Computed values

* CuCo2Al3 in No. 139, +6.75% shear strain between [100] and [001]: hybrid DFT (HSE06) calculated energy band gap 0.00 eV
* Zr2SnSSe5 in No. 8: rev-vdW-DF2 calculated energy band gap 0.00 eV
* Sb2PTe3 in No. 8, +0.5% uniaxial strain along [001]: HSE06+D3(BJ) calculated energy band gap 0.00 eV
* Ag2GeSiTe4 in No. 42, -2% uniaxial strain along [001]: mBEEF calculated energy band gap 0.17 eV
* K2IrBr6 in No. 225: TPSS calculated energy band gap 0.00 eV
* TaPt6Sn in P4/mmm, -4.5% biaxial strain in the (001) plane, other dimensions held: DFT (r2SCAN) calculated energy band gap 0.00 eV
* AuAlOSe in No. 129: rev-vdW-DF2 calculated energy band gap 0.00 eV
* PdCu4 in No. 84: WC calculated energy band gap 0.00 eV
* ordered Cd0.25Hg0.75S in No. 42: hybrid DFT (HSE06) calculated energy band gap 0.82 eV
* TiSnVS6 in No. 163: hybrid DFT (HSE06) calculated energy band gap 0.00 eV
* C34H22S4 in No. 12, at 1.5 GPa: DD-PBE0 (remark: doubtful: the k-mesh, or the interpolation on it, may be too coarse) calculated energy band gap 1.47 eV
* Hf4Fe3Zn in No. 123: r2SCAN+rVV10 calculated energy band gap 0.00 eV
* YCoZn4 in No. 216, at 2.5 GPa: hybrid DFT (HSE06) calculated energy band gap 0.00 eV
* TlGaSSe in No. 186, +3.6% uniaxial strain along [11-20]: HSE06+D3 calculated energy band gap 0.76 eV
* RbOsF6 in R-3m: PBEsol+U+SOC calculated energy band gap 0.90 eV
* Ni5AlAs in No. 123: DFT (r2SCAN) calculated energy band gap 0.00 eV
* Rh3Pt4 in No. 71, +2.4% uniaxial strain along [001]: DFT-PBEsol calculated energy band gap 0.00 eV
* Li4SiGeS6 in No. 8, +1.5% biaxial strain in the (001) plane: DFT (r2SCAN) calculated energy band gap 1.71 eV
* ordered MoSe0.75Te1.25 in No. 8: hybrid DFT (HSE06) calculated energy band gap 1.15 eV
* Ga3BP4 in No. 121, at 6 GPa: hybrid DFT (HSE06) calculated energy band gap 1.81 eV
* A15 Ti3Ir, +2% uniaxial strain along [001], other dimensions held: HSEsol calculated energy band gap 0.00 eV [measured: unstrained Ti3Ir (Pm-3n): band gap 0 eV (a metal, no gap)]
* Mg5Zr3 in I4/mmm, -1.5% biaxial strain in the (001) plane: hybrid DFT (HSE06) calculated energy band gap 0.00 eV
* VReSe2Te2 in No. 187: DFT (LDA) calculated energy band gap 0.00 eV
* Li3NbS2Se2 in No. 35, +0.8% biaxial strain in the (100) plane: r2SCANh calculated energy band gap 3.43 eV